Simulation summary

crystal; space group; system; lab value; theory; remark; calculated E_g (direct) [eV]
As (arsenic); -; 2D sheet, in-plane uniaxial ε = +1%, ⊥ shortest lattice translation; -; DFT (PBEsol); -; 0.256
ZrSe2 (zirconium(IV) selenide); P-3m1; [11-20] axis strained uniaxially by -1.5%; unstrained ZrSe2 (P-3m1): smallest direct gap 1.61 eV; HSE06 hybrid DFT; doubtful: the step to a band edge, which was taken from another method's bands, may not hold here; 1.614
ScBiO2Te; I4mm; -; -; r²SCAN0; -; 3.356
AgAlS2 (silver thioaluminate); P3m1; [1-100] axis strained uniaxially by +1%; unstrained AgAlS2 (chalcopyrite, I-42d): band gap 3.13 eV; PBE0@PBE; -; 3.725
HgZnS2; R3m; +2% biaxial strain in the (0001) plane; -; DFT (PBE); -; 0.345
Bi2O3 (bismuth sesquioxide); P-3m1; 3 GPa; Bi2O3 (β, tetragonal, P-421c) at ambient pressure: band gap 2.58 eV; DFT (PBE); -; 1.592
ordered Sc0.75In0.25N; C2/m; 1.5 GPa; -; r2SCAN meta-GGA; -; 1.788
greenockite (cadmium monosulfide); -; -; band gap 2.42 eV (bulk); PBEsol0; -; 2.434
HfOS (hafnium oxysulfide); P213; -; -; r²SCAN0; -; 5.777
AgTlI2; I4/mcm; -1% (001) biaxial strain; -; HSE06@PBE; -; 1.873
Sn3N4 (tritin tetranitride); I-43d; -; Sn3N4 (γ, spinel, Fd-3m): band gap 1.55 eV; PBE0@PBE; -; 1.260
rock-salt sodium iodide; -; +2.4% (001) biaxial strain; unstrained NaI (Fm-3m): band gap 5.9 eV (at an uncertain temperature); DFT-LDA; -; 3.722
AuI (aurous iodide); P42/ncm; -; -; HSE06 hybrid DFT; -; 2.311
GaAl3As4; Pm; +2.25% shear strain between [001] and [100]; unstrained Ga0.25Al0.75As (alloy, F-43m): smallest direct gap 2.42 eV (300 K, Schottky barrier photoresponse); HSE06@PBE; -; 1.719
PbBrI; R3m; (0001) in-plane biaxial strain of +2.4%, no out-of-plane cell relaxation; -; HSE06@PBE; -; 3.174
GeS (germanium(II) sulfide); -; 2D sheet, in-plane uniaxial ε = +2.4%, ⊥ shortest lattice translation; -; DFT (PBE); -; 1.646
rhombohedral dibismuth triselenide; -; -; band gap 0.3 eV (298 K); PBE+D3(BJ); doubtful: the gap is so narrow that the bands may be crossed or inverted; 0.124
ScMg2Se3F; P-6m2; +3% (0001) biaxial strain; -; GW (G₀W₀@PBE); -; 3.046
CaZn2S2Te; Imm2; -; -; DFT (PBE); -; 0.864
SiO2 (silicon(IV) oxide); Ima2; -; SiO2 (P42/mnm): optical gap 8.75 eV (single crystal, 290 K, optical absorption threshold); HSEsol; -; 7.719
CaCd3Zn2S6; P3m1; -; -; DFT (PBEsol); -; 1.384
ordered Sn0.5Si0.5O2; C2; +1.5% (100) biaxial strain; -; HSE06@PBE; -; 4.625
Ta3NbO10; Pmm2; -; -; HSE06@PBE; -; 4.294
Li4AsH; I41/a; -2.25% uniaxial strain along [001]; -; HSE06@PBE; -; 2.079
Zr3N2O3; Cmc21; -; -; HSE06@PBE; -; 4.348
LuAgPF; R3m; -; -; HSE06@PBE; -; 1.563
ordered ZnS0.5Se0.5; P-4m2; [100] axis strained uniaxially by -0.5%; -; HSE06@PBE; -; 2.724
Pb2SnTi3O9; P4/mmm; -; -; DFT (PBE); -; 1.378
Al6N3PAs2; Cm; [001] axis strained uniaxially by -4.5%; -; DFT (PBEsol); doubtful: the gap is so narrow that the bands may be crossed or inverted; 0.219
B2PN; -; sheet, +1.6% uniaxial strain along a shortest lattice vector; -; LAK; -; 2.514
Li2MgZrO4; I-4m2; +1.6% uniaxial strain along [001], other dimensions held; -; PBE0; -; 5.701
ZrSn3S3Se5; P3m1; -; -; r²SCAN+rVV10; -; 1.224